Calculated properties

formula  symmetry  case  experimental value  method  remark  result
TaSiP  P4/nmm, no. 129  -  -  SevenNet-l3i5 (machine-learned potential)  without LO-TO splitting  highest phonon wavenumber at q = 0 (without LO–TO splitting) 378 cm-1
Fe₅Si₇  I4mm, no. 107  (001) biaxial strain, ε = -3%  -  DFT-PBEsol  doubtful  strain energy 21.82 meV per atom
tetragonal scheelite bismuth vanadate  -  under uniaxial strain of -2% in the [001] direction  unstrained BiVO4 (Pbcn): volume 13.46 Å³/atom (diffraction)  PET-OMAD-S (machine-learned potential)  -  volume per atom 12 Å³ per atom
Cu2ZnCdGa2S6  P1  -1.2% biaxial strain in the (001) plane  -  DFT-r2SCAN  -  me* 0.17 m₀
CdPb₄Se₅  I4/mmm, no. 139  -  -  DFT-r2SCAN  -  me* 0.21 m₀
BeNa₂GeO₄  I-4, no. 82  -  -  DFT-HSE06  -  calculated bandgap energy 5.8 eV
V2ReAl  P42/mmc  -  -  TM  -  electronic DOS in a window of about ±0.2 eV centered on the Fermi energy 0.521 states/eV per atom
V₃ReS₆Se₂  Imm2, no. 44  -  -  HSEsol  -  magnetic moment per atom 0.2 μB/atom
Nb₅Zn  P4/mmm, no. 123  -  -  DFT (LDA)  -  calculated bandgap energy 0.0 eV
InAlB₂N₄  I-42m, no. 121  -  -  DFT-PBEsol  -  shear modulus (VRH average) 142.0 GPa; Hill-averaged Young's modulus 356.1 GPa; elastic constant C11 354.6 GPa; elastic constant C12 177.2 GPa; elastic constant C13 166.0 GPa
Mg2Cu  Fm-3m  -  Mg2Cu (orthorhombic, Fddd): formation enthalpy -29.5 kJ/mol (298 K)  PET-OMat-S (machine-learned potential)  -  formation energy per atom 0.0 eV/atom
Sr2Au2TiSe5  C2/m  -  -  DFT-r2SCAN  -  calculated bandgap energy 0.0 eV